PBE gives RbAu [Pm-3m] (on the lattice of CsAu) (remark: without LO-TO splitting) a highest zone-center phonon frequency of 44 cm-1.
PET-OMAD-S (machine-learned potential) predicts that KCd4P3 [#166] (under biaxial strain of +1.5% in the (0001) plane) (remark: without LO-TO splitting) has a highest zone-center phonon frequency of 273 cm-1.
PET-OMat-S (machine-learned potential) gives Fe3Co3Pb2C2 [P-4m2] (remark: without LO-TO splitting) a highest zone-center phonon frequency of 647 cm-1.
MACE-MPA-0 (machine-learned potential) predicts that TiHfCN [P4/mmm] (remark: without LO-TO splitting) has a highest zone-center phonon frequency of 558 cm-1.
PET-OMat-S (machine-learned potential) predicts that SrTi2Si2 [#99] (remark: without LO-TO splitting) has a highest zone-center phonon frequency of 408 cm-1.
GFN1-xTB (tight binding) predicts that zinc-blende CuBr (remark: without LO-TO splitting) has a highest zone-center phonon frequency of 169 cm-1. In experiments on it, the highest zone-centre phonon is 135 cm⁻¹ (77 K, inelastic neutron scattering).
LDA predicts that ordered Si0.5Ge0.5 [#194] (uniaxially strained by +2.4% along [11-20]) (remark: without LO-TO splitting) has a highest zone-center phonon frequency of 473 cm-1. Experiment gives Si0.5Ge0.5 (diamond-type random alloy, Fd-3m) a highest zone-centre phonon of 490 cm⁻¹ (film, 300 K, Raman scattering).
LDA gives Al2Ru [#225] (in the Al2Cu lattice) (remark: without LO-TO splitting) a highest zone-center phonon frequency of 360 cm-1.
SevenNet-l3i5 (machine-learned potential) predicts that GaAl2BN4 [Cm] (remark: without LO-TO splitting) has a highest zone-center phonon frequency of 830 cm-1.
r2SCAN predicts that ordered Ge0.25Si0.75 [#156] (under biaxial strain of -1.5% in the (0001) plane) (remark: without LO-TO splitting) has a highest zone-center phonon frequency of 515 cm-1. As measured, Ge0.25Si0.75 (diamond-type random alloy, Fd-3m) has a highest zone-centre phonon of 502 cm⁻¹ (film, 300 K, Raman scattering).
SevenNet-l3i5+D3(BJ) (machine-learned potential) predicts that InGaS3 [#161] (under biaxial strain of +3% in the (0001) plane, other dimensions fixed) (remark: without LO-TO splitting) has a highest zone-center phonon frequency of 323 cm-1.
PET-MAD-S 1.6 (machine-learned potential) gives BaAl4 [I4/mmm] (+4.5% biaxial strain in the (001) plane, other dimensions held) (remark: without LO-TO splitting) a highest zone-center phonon frequency of 279 cm-1.
PET-OMAD-S (machine-learned potential) predicts that LaScPb [I4/mmm] (remark: without LO-TO splitting) has a highest zone-center phonon frequency of 192 cm-1.
PET-OMat-S (machine-learned potential) gives a free-standing 2D crystal of HfTe2 (remark: without LO-TO splitting) a highest zone-center phonon frequency of 170 cm-1.
Stillinger-Weber (force field) predicts that ordered HgS0.5Te0.5 [#156] (remark: without LO-TO splitting) has a highest zone-center phonon frequency of 329 cm-1.
r2SCAN+rVV10 predicts that alpha-SnO [#129] (under biaxial strain of +0.5% in the (001) plane) (remark: without LO-TO splitting) has a highest zone-center phonon frequency of 470 cm-1.